Simulation summary

Within BLYP, double perovskite cesium sodium iron chloride is found to have a formation energy from the elements of -1.57 eV/atom.
ThOS (thorium oxysulfide) [P4/nmm, no. 129] was studied in optB88-vdW, where its formation energy from the elements equals -3.30 eV/atom.
Within GGA-PBEsol, Tl3VS4 [I-43m] is found to have a formation energy from the elements of -0.58 eV/atom.
In experiments on Al2Fe3Si3O12 (Ia-3d), a = 11.526 Å (almandine). Al2Fe3Si3O12 [Ia-3d, no. 230] was studied in r²SCAN, where its a-axis lattice constant equals 11.515 Å.
In the lab, NdPO4 (P21/c) shows a static permittivity of 10.3 (ceramic, microwave frequency). NdPO4 (neodymium orthophosphate) [P21/c, no. 14] was studied in r2SCANh, where its static ε_r equals 10.5.
Experimentally, InSb (F-43m) has a highest zone-centre phonon of 184.8 cm⁻¹. Within PET-MAD, harmonic, on a structure that the potential relaxed and DFT didn't, zinc-blende InSb [F-43m] (remark: without LO-TO splitting) is found to have a highest Γ-point phonon frequency of 175 cm⁻¹.
When TlI (Pm-3m) is measured, a = 4.2 Å (CsCl type, 298 K). CsCl-type thallous iodide was studied in rev-vdW-DF2, where its a-axis lattice constant equals 4.205 Å.
Experimentally, InSb2Se4Br (C2/m) has a = 20.772, b = 4.002, c = 11.939 Å (293 K, X-ray diffraction, on the paper's own axes). InSb2Se4Br [C2/m, no. 12] was studied in rev-vdW-DF2, where its a-axis lattice constant equals 20.898 Å, its lattice parameter b equals 4.040 Å, its c-axis lattice parameter equals 11.982 Å and its unit cell parameter beta equals 118.66 deg.
1T-zirconium diselenide was studied in r²SCAN (remark: the highest polar mode's), where its transverse optical phonon frequency at the Γ point equals 249 cm⁻¹.
Within r2SCANh, antifluorite lithium selenide is found to have a calculated smallest valence-to-conduction band separation at the same k-point of 4.63 eV.
Within HSEsol, bcc cesium is found to have a net spin moment of 0.00 μB/atom.
Experimentally, CuGaSe2 (I-42d) has a volume of 21.76 Å³/atom (293 K, diffraction). Within AFQMC, chalcopyrite CuGaSe2 [I-42d] (on the r2SCAN structure) (remark: in a supercell of 8 atoms, carried to the infinite crystal by the RPA) is found to have a volume per atom of 21.6 Å³ per atom.
In experiments on InYBa2Te5 (Cmc21), a = 4.514, b = 20.087, c = 14.093 Å (153 K, X-ray diffraction, on the paper's own axes). Within PBE+D3, InYBa2Te5 [Cmc21, no. 36] is found to have an a-axis lattice constant of 4.520 Å, a lattice parameter b of 20.011 Å and a c-axis lattice parameter of 14.029 Å.
Measurements on GaFe3 (Pm-3m) find a volume of 12.67 Å³/atom (diffraction). D03 GaFe3 was studied in MS2, where its volume per atom equals 11.6 Å³ per atom.
In the lab, IrAs3 (Im-3) shows a = 8.467 Å. Within LAK, skutterudite iridium triarsenide is found to have an a-axis lattice constant of 8.606 Å.
Experimentally, Cr2SiO4 (Fddd) has a volume of 10.89 Å³/atom (diffraction). Cr2SiO4 (chromium(II) orthosilicate) [Fddd, no. 70] was studied in HSE06+D3 (remark: D3 may have made this false), where its volume per atom equals 10.6 Å³ per atom.